Calculated properties

DFT-PBE run on AlNi in P4/mmm (remark: doubtful: the cell and its end members may not have kept one structure) finished: energy of mixing from Ni and Al in the Fm-3m structure = -661.6 meV/atom
PET-OMat-S (machine-learned potential) run on diamond-cubic Ge in Fd-3m, cubic, substitutional carbon, 1 in every 32 substituted finished: substitution energy = 2.2 eV
rev-vdW-DF2 run on monoclinic ordered Sb2Se1.5Te1.5 in P2/m, monoclinic, free-standing 2D crystal, 1L finished: ionization energy = 5.2 eV
DFT-PBEsol run on hexagonal TaW2N3(10-10) in P-62m, hexagonal, 4.3 Å thick layer finished: mean distance to the nearest neighbour = 2.084 Å, distance between the film's outermost nuclei = 2.705 Å, shortest distance between two atoms = 2.045 Å
MACE-MPA-0+D3(BJ) (machine-learned potential) run on tetragonal ordered PbHf0.25Zr0.25Ti0.5O3 in I4mm, tetragonal finished: highest zone-centre vibration of the computed cell = 817.9 cm⁻¹, energy of mixing from Pb2ZrTiO6 and Pb2HfTiO6 in the P4mm structure = 0.737 meV/atom
MACE-MPA-0 (machine-learned potential) run on Ti2N2O in Cmc21 finished: volume = 17 Å³/atom
HSE06@PBE run on ordered PbSe0.5S0.5, free-standing 2D crystal finished: electron affinity = 2.8 eV
DFT-PBEsol run on cubic ordered KBr0.75Cl0.25 in Im-3m, cubic, sulfur on the bromine site, 1 in every 12 substituted finished: substitution energy = 3.1 eV
DFT-PBE run on Cd4SnSiO8 in C2/m (remark: doubtful: it includes the strain energy of another functional's geometry) finished: energy of mixing from Cd2SnO4 and Cd2SiO4 in the Imma structure = 19.29 meV/atom
PBE+D3(BJ) run on SnPtS4 in P2/m, neutral S-on-Pt antisite, under -2.25% of biaxial strain in the (001) plane ({10-10} on the underlying hexagonal axes), 24-atom cell, from the pure elements finished: formation energy = 2.1 eV
PET-OMat-S (machine-learned potential) run on trigonal GeSiCSn(11-20) in P3m1, trigonal, 3.7 Å thick layer finished: surface energy = 0.7 J/m2
DFT-PBE run on Ga2TeSe, sheet (remark: doubtful) finished: ionization energy = 5.0 eV
DFT-PBE run on nisbite (NiSb2), (010) facet, 15.9 Å thick layer finished: work function = 4.4 eV
DFT-PBE run on trigonal TaWMoN3 in P3m1, trigonal, chlorine on the nitrogen site (next to 3 Mo and 3 Ta), 1 in every 12 substituted finished: density of states within about 0.4 eV of the Fermi level = 0.348 states/eV per atom
MACE-MPA-0 (machine-learned potential) run on trigonal ordered W0.5Mo0.5Se0.5Te1.5 in P3m1, trigonal, bismuth on the selenium site, 1 in every 4 substituted (remark: doubtful: it includes the strain energy of another functional's geometry) finished: substitution energy = 2.0 eV
DFT-PBEsol run on Si3H, sheet, with Cl for the outermost H finished: calculated smallest direct gap = 1.446 eV
PW91 run on rock-salt TiC(001), 4.3 Å thick layer finished: density of states within about 0.2 eV of the Fermi level = 0.227 states/eV per atom
DFT-PBEsol run on AlP, (110) surface slab, ~10 Å thick, outermost P replaced by Sb finished: density of states within about 0.2 eV of the Fermi level = 0.101 states/eV per atom
RPBE run on monoclinic ordered Hf0.25Zr0.25Ti0.5O2 in Pm, monoclinic finished: volume = 11 Å³/atom
HSE06@PBE run on Ta2O5 in Pbam, neutral O vacancy (site 1 of 3), 28-atom cell finished: calculated widest gap near the Fermi level = 3.469 eV, calculated gap between filled and empty levels = 1.070 eV; vs experiment: undoped Ta2O5 (phase not stated): band gap 3.9 eV
DFT-PBEsol run on spinel CdIn2O4 in Fd-3m finished: volume = 14 Å³/atom; vs experiment: volume 13.75 Å³/atom (diffraction)
DFT-PBEsol run on tetragonal ordered Mg0.5Cd0.5Se in I-42d, tetragonal, neutral cadmium on the magnesium site, 32-atom host supercell, chemical potentials taken from the elemental phases finished: formation energy = 1.3 eV
DFT-PBEsol run on Co, (0001) surface slab, around 8 Å in thickness finished: net magnetic moment = 1.7 μB/atom
DFT-HSE06 run on Sn2ZrPtS4Se4, neutral tin vacancy defect in a sheet, 36-atom simulation cell finished: electron affinity = 5.1 eV